First-principles data

Compound & Symmetry & System & observed & Method & Remark & Result \\
\hline
tetragonal Ta$_{5}$Ti$_{2}$(100) & No. 139 & 4.9 Å film & - & DFT-HSE06 & doubtful: it includes the strain energy of another functional's geometry & surface energy per unit area 2.30 J/m^2 \\
BaSrIn & F-43m & (110) surface, 14.4 Å film & - & HSE03 & doubtful: it includes the strain energy of another functional's geometry & surface energy per unit area 0.41 J/m^2 \\
monoclinic Ti$_{2}$Zr$_{2}$C$_{3}$(010) & No. 12 & 4.8 Å film & - & DFT-r2SCAN & - & theoretical energy band gap 0.00 eV \\
tetragonal RuTi$_{2}$ & No. 123 & substitutional Ag on the Ru site (Ag$_{\mathrm{Ru}}$), 1 in 8 & - & OFR2 & - & average DOS within approximately ±0.4 eV of the Fermi level 0.890 states/eV per atom \\
NbRu3Si2 & P4/mmm & Mo substituting for Nb, 1 in 4 & - & r²SCAN+D3(BJ) & - & substitution energy E$_{sub}$ 0.50 eV \\
gamma-silicon nitride & - & substitutional Nb on the Si site (Nb$_{\mathrm{Si}}$) (6-fold site), 16.7% Nb & undoped Si3N4 (Fd-3m): band gap 4.85 eV (powder, soft X-ray emission and absorption) & DFT-r2SCAN & - & theoretical maximum gap around the Fermi energy 0.607 eV; theoretical occupied-unoccupied gap 0.091 eV \\
monoclinic Ga$_{5}$InN$_{5}$As & No. 8 & substitutional Zn on the Ga site (Zn$_{\mathrm{Ga}}$) (site 2 of 5), 1 in 15 & - & DFT-r2SCAN & - & a-axis lattice constant 12.62 Å; b-axis lattice constant 3.307 Å; lattice constant c 8.115 Å; average of the 3 shortest interatomic distances from the doping site 2.091 Å; ΔV$_{atom}$/V$_{atom}$ -0.541 % \\
RbInBiH & P3m1 & - & - & DFT-HSE06 & - & V/N 31.7 Å^3/atom \\
YbMgSn & P-62m & - & - & SevenNet-l3i5 (machine-learned potential) & - & E$_{form}$ -0.55 eV/atom \\
tetragonal Al$_{3}$PdCo$_{2}$(110) & No. 123 & 5.9 Å film & - & DFT-HSE06 & doubtful: it includes the strain energy of another functional's geometry & surface energy per unit area 1.50 J/m^2 \\
cubic AlIrMnNb(110) & No. 216 & 8.6 Å film & - & DFT-r2SCAN & - & magnetic moment per atom 0.91 μ_B/atom \\
orthorhombic RbKCs$_{2}$As$_{6}$ & No. 42 & - & - & r²SCAN+D4 & - & E$_{form}$ -0.53 eV/atom \\
tetragonal Bi$_{6}$CaSr & No. 123 & substitutional Ba on the Sr site (Ba$_{\mathrm{Sr}}$), 1 in 4 & - & DFT-HSE06 & doubtful & average DOS within approximately ±0.4 eV of the Fermi level 0.478 states/eV per atom \\
KTaO3 & Pm-3m & S substituting for O, 2.38% S & undoped KTaO3 (perovskite, Pm-3m): band gap 3.5 eV & DD-r²SCANH & - & theoretical maximum gap around the Fermi energy 3.448 eV; theoretical occupied-unoccupied gap 3.448 eV \\
tetragonal CuAgCaSi$_{2}$(100) & No. 119 & 4.1 Å film & - & DFT-PBEsol & - & work function 3.70 eV \\
rhombohedral Nb$_{5}$TaC$_{3}$ & No. 146 & substitutional Mo on the Ta site (Mo$_{\mathrm{Ta}}$), 1 in 4 & - & PET-OMat-S (machine-learned potential) & - & substitution energy E$_{sub}$ 0.69 eV \\
tetragonal AlIn$_{4}$Ti$_{5}$(110) & No. 123 & 8.3 Å film & - & HSE12s & - & theoretical energy band gap 0.00 eV \\
Sc2Rh5P2 & P4/mmm & neutral Sc interstitial, 36-atom cell & - & optB88-vdW & - & average DOS within approximately ±0.4 eV of the Fermi level 0.508 states/eV per atom \\
monoclinic Ni$_{3}$CaSb$_{2}$ & No. 12 & - & - & DFT-r2SCAN & - & minimum interatomic distance 2.319 Å \\
monoclinic BaP$_{3}$ & No. 12 & substitutional Sb on the P site (Sb$_{\mathrm{P}}$) (3-fold site), 1 in 24 & - & DFT-r2SCAN & - & theoretical maximum gap around the Fermi energy 0.772 eV; theoretical occupied-unoccupied gap 0.772 eV \\
tetragonal AlGa$_{4}$Zn$_{3}$Ca$_{2}$ & No. 115 & neutral Zn-on-Ga antisite (Zn$_{\mathrm{Ga}}$) (site 2 of 3), 40-atom cell, from the pure elements & - & DFT-HSE06 & doubtful: it includes the strain energy of another functional's geometry & formation energy E$_{f}$ 0.24 eV \\
rhombohedral Al$_{2}$Mo$_{3}$W$_{3}$ & No. 155 & - & - & r²SCAN+rVV10 & - & average DOS within approximately ±0.4 eV of the Fermi level 0.380 states/eV per atom \\
monoclinic Tl$_{2}$LaAcTeSe$_{3}$ & No. 6 & - & - & DFT-r2SCAN & - & E$_{form}$ -1.58 eV/atom \\
orthorhombic AlIn$_{2}$Sb$_{3}$(100) & No. 59 & 10.0 Å film & - & DFT-r2SCAN & - & work function 4.27 eV \\